Computed values

Compound	Space group	Case	Theory	Remark	Volume [Å³/atom]	lab value
trigonal RuCu2Al3	P-3m1	-	DFT (PBEsol)	-	13.0	-
rhombohedral ZnAsP	R3m	-	PET-OMAD-S (machine-learned potential)	-	17.4	-
hexagonal NaNbS2	P-6m2	(0001) biaxial strain, ε = -1%	r²SCAN+D3(BJ)	-	17.3	unstrained NaNbS2 (P63/mmc): volume 17.81 Å³/atom (diffraction)
tetragonal Fe2WCSn	P4/mmm	(001) biaxial strain, ε = -1%	PET-OMat-S (machine-learned potential)	-	12.9	-
monoclinic Ag2Cu3CoSn2	Pm	pressure: 4 GPa	PET-OMat-S (machine-learned potential)	-	15.2	-
tetragonal Ti2Nb3Ru5	P4/mmm	-	HSE06 hybrid DFT	-	15.0	-
monoclinic Al5P2AsSb2	Cm	-	DFT (PBEsol)	doubtful: it relaxed to a cell whose proportions differ from the given one's by over 8%	24.1	-
Ti4ZnRh	P4/nmm	at 8 GPa	DFT (PBEsol)	-	14.5	-
trigonal ordered Sr0.25Ca0.75Ni	P3m1	-	r²SCAN+rVV10	-	25.2	-
monoclinic CuAgBiF8	Cm	-2.25% uniaxial strain parallel to [100]	SevenNet-l3i5 (machine-learned potential)	-	15.3	-
monoclinic Pt10CuNi	P2/m	-	DFT (PBEsol)	-	14.6	-
MgIn5O8	F-43m	-	r2SCAN meta-GGA	-	13.6	-
trigonal Ta2Mo2CN3	P3m1	+1% uniaxial strain parallel to [0001]	PET-MAD-S 1.6 (machine-learned potential)	-	10.7	-
orthorhombic Ge2N2O	Imm2	(100) biaxial strain, ε = +1%	r²SCAN+rVV10	-	13.9	unstrained Ge2N2O (Cmc21): volume 13.68 Å³/atom (diffraction)
triclinic C12H12Cl4N2Pd	P-1	-	rVV10	-	11.5	volume 11.74 Å³/atom (193 K, diffraction)
monoclinic Sr2As2O2Se3	C2/m	-	MACE-MPA-0 (machine-learned potential)	-	23.0	-